Simulation summary

Al2Hf2O7 (space group C2/m)
functional: DFT-PBEsol
remark: without LO-TO splitting
top optical phonon: 890 cm-1

YScCd (space group I4mm)
functional: DFT-PBEsol
elastic Debye temperature: 212.4 K

CaTiF₆ (space group Fm-3m)
functional: DFT-HSE06
volume: 18 Å³/atom
lab value: CaTiF6 (R-3m): volume = 16.99 Å³/atom (diffraction)

LuNbSi (space group P4/nmm)
functional: DFT-HSE06
energy of formation: -0.7 eV/atom

Cd₃Zn₄Te₇ (space group R3m)
functional: DFT-r2SCAN
volume: 31 Å³/atom

ZrTiAg₂In₂ (space group P-4m2)
functional: DFT-HSE06
density: 7.460 g/cm³
mean distance to the nearest neighbour: 2.755 Å
mean distance from Zr to its 4 nearest neighbours: 2.795 Å
mean distance from Ti to its 4 nearest neighbours: 2.734 Å

Sc₂CuAgSe₄ (space group Cm), pressurized to 3 GPa
functional: DFT-r2SCAN
computed smallest direct gap: 1.059 eV

WRh₃ (space group P6₃/mmc)
functional: optB86b-vdW
energy of formation: -0.3 eV/atom

Rb₂AuCuTe₂ (space group C2/m)
functional: DFT-PBEsol
transverse speed of sound in a polycrystal: 0.907 km/s
elastic Debye temperature: 90.52 K

AuNO₂F₆ (space group P2/m), pressurized to 0.5 GPa
functional: r2SCAN+D3(BJ)
volume: 13 Å³/atom

Al3CuNi2 (space group Imma)
functional: DFT-PBEsol
computed band gap: 0.0 eV

HfGeTe (space group P4/nmm)
functional: DFT-PBEsol
volume: 21 Å³/atom
lab value: volume = 21.22 Å³/atom (diffraction)